Simulation summary

compound & space group & case & functional & remark & result & experiment \\
\hline
Sb$_{2}$Se$_{2}$Te & - & 2D sheet, uniaxial strain ε$_{yy}$ = +2.25%, y in-plane and ⊥ shortest lattice vector & GGA-PBE & - & calculated smallest direct gap 0.975 eV & - \\
cubic GeTe & Fm-3m & - & revPBE & - & calculated smallest direct gap 0.433 eV & - \\
ZnCuO2 & P4/mmm & - & GGA-PBEsol & - & volume 9.4 Å³/atom & - \\
ordered Mg$_{0.25}$Zn$_{0.75}$O & #156 & under biaxial strain of +1.2% in the (0001) plane & GGA-PBEsol & - & hole mass (harmonic mean over directions) 0.791 m_e; energy relative to the unstrained cell 2.107 meV/atom; mean in-plane stress, positive in tension 2.464 GPa & - \\
magnesium cobalt aluminum oxide (MgCo$_{3}$Al$_{8}$O$_{16}$) & #115 & - & PBE+U & - & lattice constant a 5.782 Å; lattice constant c 8.175 Å & - \\
hafnium titanium chromium nitride (Hf$_{2}$TiCrN$_{4}$) & #10 & - & MACE-MPA-0 (machine-learned potential) & - & bulk modulus 214 GPa & - \\
K3Cu3As2 & R-3m & +3% biaxial strain in the (0001) plane, other dimensions held & DFT-LDA & - & mean electron mass 0.39 m_e & - \\
yttrium aluminum nitride (YAl$_{2}$N$_{3}$) & #156 & - & GGA-PBE & - & volume 13.1 Å³/atom & - \\
MgSiN2 & R3m & +3% biaxial strain in the (0001) plane, other dimensions held & GGA-PBE & - & lowest optical phonon at the zone centre (negative if imaginary) 212.3 cm⁻¹ & - \\
lanthanum cobalt vanadium sulfide (La$_{2}$CoVS$_{6}$) & #123 & - & MACE-MPA-0 (machine-learned potential) & - & energy of formation -1.15 eV/atom & - \\
In3Sn & Cmmm & +0.75% biaxial strain in the (010) plane & DFT-LDA & - & volume 25.3 Å³/atom & - \\
potassium zirconium molybdenum oxide (K$_{2}$ZrMoO$_{6}$) & #123 & P = 8 GPa & r²SCAN & - & lattice constant a 3.985 Å; lattice constant c 8.003 Å; density 4.720 g/cm³; mean distance to the nearest neighbour 2.109 Å; shortest distance from O to its first shell of neighbours 1.837 Å; longest distance from O to its first shell of neighbours 1.993 Å & - \\
lutetium indium gallium oxide (LuIn$_{2}$GaO$_{6}$) & #146 & - & GGA-PBE & doubtful & hole mass (harmonic mean over directions) 1.929 m_e & - \\
Ir2Co3Ni & C2/m & +2.4% uniaxial strain along [001], other dimensions held & GGA-PBE & - & calculated band gap 0.00 eV & - \\
CoNi3Ge8 & P4/mmm & - & r²SCAN & - & density of states within about 0.4 eV of the Fermi level 0.328 states/eV per atom & - \\
hafnium zirconium vanadium sulfide (Hf$_{2}$ZrVS$_{8}$) & #164 & - & HSE & - & net moment 0.08 μB/atom & - \\
InCuS & Cmme & - & GGA-PBE & - & energy of formation -0.04 eV/atom & - \\
intermetallic FePtPdNi & #25 & - & GGA-PBE & - & volume 13.7 Å³/atom & - \\
Y3Sc2N5 & R-3m & - & GGA-PBEsol & - & volume 13.1 Å³/atom & - \\
Li$_{2}$Cu$_{2}$TeO$_{6}$ & #12 & - & PBE0 & - & calculated band gap 4.71 eV & - \\
As2S3 & - & sheet, +2% uniaxial strain in its plane, at right angles to a shortest lattice vector, other dimensions held & GGA-PBEsol & - & ionization energy 5.83 eV & - \\
MoNbCN & #25 & - & PET-MAD-S 1.6 (machine-learned potential) & - & bulk modulus 266 GPa & - \\
ZrTi$_{2}$GeO$_{8}$ & #3 & +1.5% [010] uniaxial strain & HSE & - & calculated smallest direct gap 4.222 eV & - \\
α-Si3N4 & P31c & -2.4% biaxial strain in the (0001) plane & GGA-PBEsol & - & static permittivity 8.3 & unstrained Si3N4 (α, P31c): static permittivity 7.68 (CVD, at 35 GHz, density 3.15 g/cm3) \\
Bi$_{2}$Sb$_{4}$Se$_{6}$Te$_{3}$ & - & 2D sheet, ε$_{biax}$ = +2.4% in plane & HSE06@PBE & - & calculated smallest direct gap 1.308 eV & - \\
h-boron nitride & - & +2% [0001] uniaxial strain & GW (G0W0 from PBE) & - & calculated band gap 5.25 eV & unstrained BN (hexagonal, P63/mmc): band gap 6.4 eV (approximate) \\
ordered Mg$_{0.75}$Zn$_{0.25}$O & #123 & - & optB88-vdW & - & calculated smallest direct gap 3.426 eV & - \\
strontium titanium niobium oxide (Sr$_{2}$TiNbO$_{6}$) & #123 & strained +4.5% in shear between [110] and [001] & MACE-MPA-0 (machine-learned potential) & - & energy relative to the unstrained cell 6.313 meV/atom; shear stress 3.487 GPa & - \\
4H-germanium & #194 & - & GFN1-xTB (tight binding) & - & volume 24.4 Å³/atom & Ge (Fd-3m): volume 22.63 Å³/atom (diffraction) \\
strontium magnesium rhenium oxide (Sr$_{2}$MgReO$_{6}$) & #225 & P = 20 GPa & BLYP & - & density of states within about 0.2 eV of the Fermi level 0.415 states/eV per atom & - \\
B3 aluminum monophosphide & - & - & GW (G0W0 from PBE) & - & calculated smallest direct gap 3.948 eV & smallest direct gap 3.58 eV (zincblende, 300 K) \\
intermetallic MoV$_{2}$ & #227 & - & GGA-PBE & - & bulk modulus 212 GPa & - \\